First-principles data

TaZnAl₂ (space group I4̄m2, #119) by DFT (PBEsol) (remark: without LO-TO splitting) -> top zone-centre optical mode 367 cm^-1
GeSiO₄ (space group Cmmm, #65) by DFT (r2SCAN) (remark: without LO-TO splitting) -> top zone-centre optical mode 906 cm^-1
ZnSiO₃ ilmenite, -2.25% uniaxial strain along [1-100] by MACE-MPA-0 (machine-learned potential) (remark: without LO-TO splitting) -> top zone-centre optical mode 769 cm^-1
CuAl₃P₂Se₂ (space group P4̄m2, #115), +1% biaxial strain in the (001) plane by DFT (PBEsol) (remark: without LO-TO splitting) -> top zone-centre optical mode 437 cm^-1
cubic perovskite BaZrO₃, +1% uniaxial strain along [001] by DFT (PBEsol) (remark: without LO-TO splitting) -> top zone-centre optical mode 510 cm^-1; vs lab value: unstrained BaZrO3 (cubic perovskite, Pm-3m): highest zone-centre phonon = 520 cm⁻¹ (ceramic, IR spectroscopy)
monoclinic LaNbO₄ by DFT (PBEsol) (remark: without LO-TO splitting) -> top zone-centre optical mode 783 cm^-1; vs lab value: highest zone-centre phonon = 803.4 cm⁻¹ (monoclinic fergusonite, powder, 300 K, Raman spectroscopy)
BaPbF₆ (space group R3̄m, #166), on the lattice of BaMoF6 by WC (remark: without LO-TO splitting) -> top zone-centre optical mode 529 cm^-1
RbCu4P3 (space group R-3m) by MACE-MPA-0 (machine-learned potential) (remark: without LO-TO splitting) -> top zone-centre optical mode 301 cm^-1
K₂ThCu₂S₄ (space group C2/m, #12), at 3 GPa by HISS (remark: without LO-TO splitting) -> top zone-centre optical mode 331 cm^-1
Ag₂SnF₆ (space group P3̄1m, #162) by r2SCAN+D3(BJ)-ATM (remark: without LO-TO splitting) -> top zone-centre optical mode 568 cm^-1
ZnTe (space group R3m, #160) by DFT (PBEsol) (remark: without LO-TO splitting) -> top zone-centre optical mode 189 cm^-1; vs lab value: ZnTe (zinc blende, F-43m): highest zone-centre phonon = 177 cm⁻¹ (single crystal, 300 K, off-resonance Raman)
B2 ScZn (space group Pm-3m) by PET-OMAD-S (machine-learned potential) (remark: without LO-TO splitting) -> top zone-centre optical mode 202 cm^-1
PbFeO₃ (space group Pm3̄m, #221) by hybrid DFT (HSE06) (remark: without LO-TO splitting) -> top zone-centre optical mode 469 cm^-1
TiO₂ (space group P3₂21, #154) by DFT (PBEsol) (remark: without LO-TO splitting) -> top zone-centre optical mode 975 cm^-1; vs lab value: TiO2 (rutile, P42/mnm): highest zone-centre phonon = 24.78 THz (B2g mode, Raman scattering)
Cd₂Be₂S₃Se (space group Pmm2, #25) by DFT (r2SCAN) (remark: without LO-TO splitting) -> top zone-centre optical mode 561 cm^-1
Cs₂SrF₄ (space group I4/mmm, #139), +1% biaxial strain in the (001) plane, other dimensions held by DFT (r2SCAN) (remark: without LO-TO splitting) -> top zone-centre optical mode 348 cm^-1
rock-salt ZnO (space group Fm3̄m, #225), -0.5% uniaxial strain along [001] by rigid-ion Morse (force field) (remark: without LO-TO splitting) -> top zone-centre optical mode 352 cm^-1; vs lab value: unstrained ZnO (P63mc): highest zone-centre phonon = 551.7 cm⁻¹ (single crystal, 10 K, inelastic neutron scattering)
TiCoSb (space group P4/nmm, #129) by SevenNet-l3i5 (machine-learned potential) (remark: without LO-TO splitting) -> top zone-centre optical mode 225 cm^-1; vs lab value: TiCoSb (half-Heusler, F-43m): highest zone-centre phonon = 264 cm⁻¹ (300 K, Raman spectroscopy)
FrK₄Br₅ (space group Immm, #71), +3.6% uniaxial strain along [010] by DFT (r2SCAN) (remark: without LO-TO splitting) -> top zone-centre optical mode 143 cm^-1
cubic perovskite KTaO₃ by DFT (PBEsol) (remark: without LO-TO splitting) -> top zone-centre optical mode 528 cm^-1; vs lab value: highest zone-centre phonon = 838 cm⁻¹ (cubic perovskite, 295 K, infrared reflectance)
SnGeSi₂O₈ (space group Cmm2, #35) by PET-OMAD-S (machine-learned potential) (remark: without LO-TO splitting) -> top zone-centre optical mode 860 cm^-1
IrAg₇ (space group Fm3̄m, #225), -1.5% biaxial strain in the (001) plane by DFT (r2SCAN) (remark: without LO-TO splitting) -> top zone-centre optical mode 188 cm^-1
CoB (space group P6̄m2, #187), on the lattice of RuB by DFT (r2SCAN) (remark: without LO-TO splitting) -> top zone-centre optical mode 349 cm^-1
InGaZnO4 (space group R3m), +2% uniaxial strain along [0001] by DFT (PBEsol) (remark: without LO-TO splitting) -> top zone-centre optical mode 607 cm^-1